crystal  space group  system  method  remark  volume per atom [Å^3/atom]  experiment
ScAgSe2  P-3m1  -  DFT (LDA)  -  20.0  -
Na2AuCl  No. 225  -  HSEsol  -  22.4  -
BaTiS3  No. 167  -  DFT-HSE06  -  22.1  BaTiS3 (P63/mmc): volume 22.92 Å³/atom (diffraction)
AgSbSn2  No. 123  -  DFT-PBEsol  -  23.7  -
Cu2HgSnTe2Se2  No. 42  -  DFT-HSE06  -  27.7  -
SrGaPO  P3m1  -  PBEsol+D3  -  19.3  -
Y2C3N6  C2/m  -  PET-OMAD-S (machine-learned potential)  -  12.5  -
Ca4Cd  No. 87  -  DFT (LDA)  -  34.0  -
Ba2CaScSb2  No. 115  -  optB88-vdW  -  35.7  -
Ba2CuO3  No. 71  -  HISS  -  16.8  -
ordered Hg0.2Zn0.8Te  No. 119  pressure: 4 GPa  TM  doubtful: the cell isn't fully relaxed  27.2  -
SrIr2Zn  No. 166  -  DFT-r2SCAN  -  22.8  -